formula; space group; system; functional; remark; result; experiment
zinc-blende beryllium selenide; #216; -; HSE06 hybrid DFT; -; theoretical least direct gap 5.38 eV; smallest direct gap 5.5 eV (zincblende, direct gap at zone centre)
FeCo₂Ir₅; #71; -; r2SCAN meta-GGA; -; "density 17.70 g/cm³; cohesive energy 6.22 eV/atom; states at Fermi level 0.862 per eV per atom"; -
R-diniobium pentoxide; #12; -; r2SCAN+rVV10; -; volume 13.9 Å³/atom; volume 14.64 Å³/atom (diffraction)
PuMo₂O₇; #36; -; r2SCAN meta-GGA; the magnetic order is undecided; "largest atomic moment 4.19 μB; magnetisation 0.45 T; size of the spin polarisation at Fermi level 49 %; lead of parallel spins over the best other order 0.0 meV per magnetic atom"; -
SrV2O6; Pmn21; -; HSE06 hybrid DFT; -; theoretical least direct gap 4.55 eV; -
Pd₂GaSn; #31; -; r2SCAN meta-GGA; -; energy of formation -0.53 eV/atom; -
LuI₃ (lutetium triiodide); #194; -; HSE06+D3; -; net moment 0.00 μB/atom; -
YH₂BO₄; #43; -; HSE06 hybrid DFT; -; "theoretical least direct gap 6.79 eV; density 4.13 g/cm³; energy above competing phases 55 meV/atom"; -
CrGe; C2/m; -; r2SCAN meta-GGA; -; "largest atomic moment 2.73 μB; magnetisation 0.00 T; size of the spin polarisation at Fermi level 0.0 %; lead of parallel spins over the best other order -232.5 meV per magnetic atom"; -
LiZn₂InSe₄; #7; -; G0W0 with the Wannier-Mott model (from r2SCAN); with the Wannier-Mott model standing in for that equation; theoretical optical gap by G0W0 and the Bethe-Salpeter equation 2.69 eV; -
L12 YAl3; Pm-3m; -; r2SCAN meta-GGA; -; energy of formation -0.44 eV/atom; YAl3 (P63/mmc): formation enthalpy -186 kJ/mol (give or take 0.019, at 298 K, by high-temperature Calvet calorimetry)
Ni2SiO4; Fd-3m; -; r2SCAN+U; -; "largest atomic moment 1.70 μB; magnetisation 0.00 T; lead of parallel spins over the best other order -2 meV per magnetic atom"; Ni2SiO4 (Pnma): ordered moment 2.03 μB (for Ni, 2 K, neutron powder diffraction)
K₃U₄O₁₃; #63; -; r2SCAN+U; -; net moment 0.05 μB/atom; -
Eu(OH)₂; #164; -; r2SCAN+rVV10; the magnetic order is undecided; "largest atomic moment 6.70 μB; magnetisation 1.34 T; size of the spin polarisation at Fermi level 93 %; lead of parallel spins over the best other order 4 meV per magnetic atom"; -
GaMoO(PO₄)₂; #103; -; r2SCAN+U; the magnetic order is undecided; net moment 0.00 μB/atom; -
YBi₂; #12; -; r2SCAN+rVV10; -; energy of formation -0.66 eV/atom; -
Nd₂MgSnO₆; #14; -; r2SCAN meta-GGA; 4f moments left out; net moment 0.00 μB/atom; -
Cr5O8; R-3m; -; r2SCAN meta-GGA; -; energy of formation -2.22 eV/atom; -
WRh3; P63/mmc; -; DFT (PBE); -; "shear modulus 139.8 GPa; Young's modulus 361 GPa"; -
Cr2O3F3; R3; -; r2SCAN+U; the magnetic order is undecided; "largest atomic moment 2.23 μB; magnetisation 0.39 T; lead of parallel spins over the best other order 0.0 meV per magnetic atom"; -
Rb₂Ag₂F₁₃; #5; -; r2SCAN meta-GGA; -; "density 3.77 g/cm³; cohesive energy 2.48 eV/atom"; -
ScCrCoB₆; #51; -; DFT (PBE); -; "density 4.92 g/cm³; energy above competing phases 22 meV/atom; cohesive energy 6.20 eV/atom; states at Fermi level 0.33 per eV per atom"; -
Rh2CoGe; I4/mmm; double counting: fixed, kelvin: 600; PBEsol+DMFT at 600 K with a fixed double counting, paramagnetic; -; "paramagnet's gap by DMFT 0.0 eV; mass enhancement by DMFT 1.8; electronic heat capacity coefficient γ by DMFT, per formula unit 9.9 mJ/(mol K²); paramagnet's largest lasting local moment along one axis by DMFT 1.9 μB; largest instantaneous local moment along one axis by DMFT 2.02 μB"; -
NbSiCl8; C2/m; -; r2SCAN+rVV10; -; volume 26.1 Å³/atom; -
Li₂VO₃; #12; -; r2SCAN meta-GGA; -; energy of formation -2.52 eV/atom; -
Mg₂AlV₂O₆; #12; -; r2SCAN+rVV10; -; net moment 0.00 μB/atom; -
CdGeN₂ (cadmium germanium nitride); #166; -; HSEsol; -; theoretical band gap 1.69 eV; -
hausmannite (manganomanganic oxide); -; -; DFT (PBE); -; "largest atomic moment 3.74 μB; magnetisation 0.00 T; lead of parallel spins over the best other order -149 meV per magnetic atom"; ordered moment 3.25 μB (hausmannite, for Mn, 4.7 K, octahedral B' site), saturation magnetisation 0.274 T (body-centred tetragonal, 0 K)
AgCdVO₄; #82; -; r2SCAN meta-GGA; -; volume 16.9 Å³/atom; AgCdVO4 (Pnma): volume 13.29 Å³/atom (diffraction)
AuInSe₂; #113; -; HSE06 hybrid DFT; -; theoretical least direct gap 2.62 eV; -
CrVO4-type ferric orthophosphate; -; -; HSE06 hybrid DFT; -; "narrowing of the HSE06 gap on aligning the spins 0.83 eV; HSE06 gap with parallel spins 2.56 eV"; -
NaPdO₂; #12; double counting: following, kelvin: 600; PBEsol+DMFT at 600 K; -; magnetic ions' share of the states at the poorer edge of the gap by DMFT, taken as 0 if there is no gap or a wide band sets it 52 %; -